Computed values

At the optB88-vdW level, rutile iron difluoride shows an isotropic shear modulus of 30.9 GPa, an isotropic Young's modulus of 84.3 GPa, an aggregate Poisson's ratio of 0.363, an elastic stiffness c11 of 115 GPa, an elastic stiffness c12 of 94.6 GPa and an elastic stiffness c13 of 86.7 GPa. In the lab, FeF2 (P42/mnm) shows a C11 of 121.1 GPa (298 K), a C12 of 92.75 GPa (298 K) and a C13 of 88.81 GPa (298 K).
According to revTPSS, cubic Laves phase HoPt2 has an E_form of -1.08 eV atom⁻¹.
At the DFT-PBEsol level, monoclinic Na2Zn3(SeO3)4 (C2/c) shows an E_form of -1.24 eV atom⁻¹.
At the r2SCAN+D3 level, orthorhombic europium manganite shows a spin contribution to the Eu magnetic moment of 6.28 μ_B and a spin contribution to the Mn magnetic moment of 3.03 μ_B.
According to PBE+U, perovskite KCoF3 (Pm-3m) has an εs of 8.8. In experiments on it, the static permittivity is 7.01 (infrared reflectivity fit).
At the DFT-HSE06 level, EuMg2Sb2 (P-3m1) (on the r2SCAN+rVV10 structure) shows a calculated direct band gap of 1.75 eV.
At the optB88-vdW level, tetragonal thorium oxide selenide (ThOSe) (P4/nmm) shows a cell volume per atom of 19.4 Å³ per atom. In experiments on it, the volume is 19.10 Å³/atom (diffraction).
At the DFT-r2SCAN level, cubic indium monoarsenide (F-43m) shows a compression modulus of 57 GPa. When InAs (F-43m) is measured, the bulk modulus is 57.9 GPa (zincblende).
At the BEEF-vdW level, fluorapatite (pentacalcium fluoride triphosphate) shows a compression modulus of 78 GPa. In the lab, Ca5(PO4)3F (P63/m) shows a bulk modulus of 94 GPa (fluorapatite, mineral, ultrasonic).
At the r2SCANh level, c-elemental silicon (remark: without LO-TO splitting) shows an ω_max(Γ) of 526 cm-1. When it is measured, the highest zone-centre phonon is 520 cm⁻¹ (Raman scattering).
According to B3LYP, hexagonal perovskite Ba5Ta4O15 has a calculated direct band gap of 4.99 eV.
At the HSE06+D3 level, cubic praseodymium hexaboride (PrB6) (Pm-3m) (remark: 4f levels left out) shows a calculated E_gap of 0.00 eV.
According to B3LYP, cubic gallium monophosphide has an isotropic shear modulus of 56.5 GPa, an isotropic Young's modulus of 136 GPa, an aggregate Poisson's ratio of 0.207, an elastic stiffness c11 of 132 GPa, an elastic stiffness c12 of 50.4 GPa and an elastic stiffness c13 of 50.4 GPa. Experiment gives GaP (F-43m) a shear modulus of 55.3 GPa (isotropic average of measured elastic constants), a Young's modulus of 140 GPa, a Poisson's ratio of 0.31 (single crystal), a C11 of 141.2 GPa (zincblende, single crystal, 300 K, n-type, 1-8e16 cm-3) and a C12 of 62.53 GPa (zincblende, single crystal, 300 K, n-type, 1-8e16 cm-3).
According to r2SCAN0, schreibersite (triiron phosphide) has a net magnetic moment μ of 2.33 μ_B/atom. Experimentally, it has a saturation moment per atom of 1.35 μB.
According to r2SCAN0, triclinic ruthenium tetraphosphide (geometry: r2SCAN) has a calculated direct band gap of 2.96 eV. Experimentally, it has a band gap of 0.64 eV (h, triclinic, powder, 400 to 550 K, thermal gap, twice the resistivity activation energy, resistivity vs temperature).
At the DFT-PBEsol level, YGG (YGG) shows an E_form of -2.64 eV atom⁻¹.
According to DFT-r2SCAN, rhombohedral potassium bismuth selenide KBiSe2 (R-3m) has an a-axis lattice constant of 4.278 angstrom and a lattice parameter c of 23.066 angstrom. In the lab, it shows a = 4.264, c = 23.029 Å (298 K, diffraction).
At the r2SCAN+D4 level, tetragonal silver gallium ditelluride (AgGaTe2) (I-42d) shows a calculated direct band gap of 0.79 eV. Experiment gives it a band gap of 1.32 eV (chalcopyrite, 300 K).
According to DFT-r2SCAN, Ni2Si (Pnma) has a cohesive energy of 5.19 eV atom⁻¹.
According to B3LYP, tetragonal calcium dicarbide (CaC2) (I4/mmm) has a calculated direct band gap of 4.38 eV.
At the vdW-DF2 level, Ce3Ga3Ge2O10S3 (P-62c) shows an E_form of -2.29 eV atom⁻¹.
At the MS2 level, BaIn2O4 (P21/c) shows an a-axis lattice constant of 10.411 angstrom, a unit-cell parameter b of 5.847 angstrom, a lattice parameter c of 14.464 angstrom and a crystallographic angle β of 110.04 deg.
According to r2SCAN+rVV10, L12 TaRh3 (Pm-3m) has an E_form of -0.65 eV atom⁻¹.
At the r2SCAN+D4 level, zircon-type europium(III) vanadate shows an a-axis lattice constant of 7.226 angstrom and a lattice parameter c of 6.352 angstrom. Experiment gives it a = 7.241, c = 6.368 Å (zircon, 300 K, powder XRD).